Calculated properties

1. Mg4AlGa3S10 in Cm, #8: r2SCAN+D3(BJ) ΔEf -1.34 eV atom⁻¹
2. Sr3PbZr4Se12 in Pm, #6: HSE06 hybrid DFT (remark: doubtful: it includes the strain energy of another functional's geometry) enthalpy of mixing ΔH_mix from the Pnma end members SrZrSe3 and PbZrSe3 9.949 meV atom⁻¹
3. NpSb2 in Cmce: PBEsol+SOC net magnetization 1.10 μ_B/atom
4. CdHg2Zn2Te5 in R3m, #160, (010) facet, 6.7 Å thick: mBEEF ionisation energy 5.48 eV
5. Ta2WVS8 in Imm2, #44, neutral Ta-site vacancy, 24-atom supercell, referenced to the pure elements: DFT-LDA (remark: doubtful: it includes the strain energy of another functional's geometry) ΔEf 5.80 eV
6. MgBe2P2 in P-3m1, #164: HSE06 hybrid DFT calculated bandgap energy 1.29 eV
7. Si7CGe6 in R3, #146, Al-on-Si substitution (site 3 of 3), 1 of 14 replaced: DFT (PBEsol) substitution energy 0.72 eV
8. ordered In0.75Ga0.25Sb in P-4m2, #115, neutral Sb interstitial, 32-atom supercell, referenced to the pure elements: PET-MAD-S 1.6 (machine-learned potential) ΔEf 3.07 eV
9. NbIrCu4 in F-43m, #216, neutral antisite Nb on the Cu sublattice, 24-site supercell: HSE06 hybrid DFT density of electronic states g(E) within roughly 0.4 eV on either side of the Fermi level 0.376 states/eV per atom
10. In3Ga4AsSb6 in Cm, #8, neutral antisite In on the Sb sublattice (site 1 of 6), 42-site supercell: vdW-DF-cx (remark: doubtful) net magnetic moment of the simulation cell (spin only) 0.243 Bohr magnetons, highest spin magnetic moment among all atomic sites 0.062 Bohr magnetons
11. zinc blende BeSe, Bi-on-Be substitution, 1 of 27 replaced: r2SCAN meta-GGA (remark: doubtful) net magnetic moment of the simulation cell (spin only) 0.250 Bohr magnetons, highest spin magnetic moment among all atomic sites 0.060 Bohr magnetons
12. BiSbTe3 in R3m, #160, ultrathin sheet, thickness of 3 layers: rev-vdW-DF2 calculated minimum direct band gap 0.345 eV
13. RhPt5, (100)-oriented film, thickness ~10 Å, Ni replacing the outermost Pt atoms: HSE06 hybrid DFT density of electronic states g(E) within roughly 0.2 eV on either side of the Fermi level 0.423 states/eV per atom, degree of spin polarisation around EF -33.93 %, highest spin magnetic moment among all atomic sites 1.391 Bohr magnetons
14. LaAgOSe in P4/nmm, #129, (100) facet, 10.2 Å thick: r2SCAN meta-GGA calculated minimum direct band gap 1.196 eV
15. WMo2CrN4 in P-6m2, #187: r2SCAN+SOC density of electronic states g(E) within roughly 0.4 eV on either side of the Fermi level 0.521 states/eV per atom
16. NaLuS2 in R-3m, #166: HSE06 hybrid DFT V/N 21.9 Å³/atom; vs experimental value: volume 21.49 Å³/atom (293 K, diffraction)